How well do first-principles methods describe C4H4Br2HgN2 (C2/c)?

Volume
- measured: 14.99 Å³/atom (293 K, diffraction)
- calculated, r2SCAN+D3(BJ): 14.19 Å³/atom
- calculated, rVV10: 14.42 Å³/atom
- calculated, DFT (LDA): 13.23 Å³/atom
- calculated, HSE06+D3(BJ): 14.11 Å³/atom